Computed values

| Compound | Symmetry | System | experiment | Method | Remark | Result |
|---|---|---|---|---|---|---|
| AlB2-type HfB2 | P6/mmm | +1% uniaxial strain along [1-100] | unstrained HfB2 (P6/mmm): volume 9.90 Å³/atom (diffraction) | MACE-MPA-0 (machine-learned potential) | - | mean atomic volume 10 Å³ per atom |
| BaCLa | No. 129 | same cell size and shape as BaLaO | - | DFT-PBEsol | doubtful: it relaxed to a cell whose proportions differ from the given one's by over 8% | density of states N(E) averaged over approximately EF ± 0.2 eV 1.033 states/eV per atom |